Simulation summary

| Compound | Space group | System | Method | Result | observed |
|---|---|---|---|---|---|
| CrSi2 | P6422 | -2.25% biaxial strain in the (0001) plane, other dimensions held | DFT (LDA) | calculated band gap 0.4 eV | unstrained CrSi2 (P6222): band gap 0.35 eV |
| Sn3Ge5 | P-43m | - | DFT (LDA) | formation energy 0.1 eV/atom | - |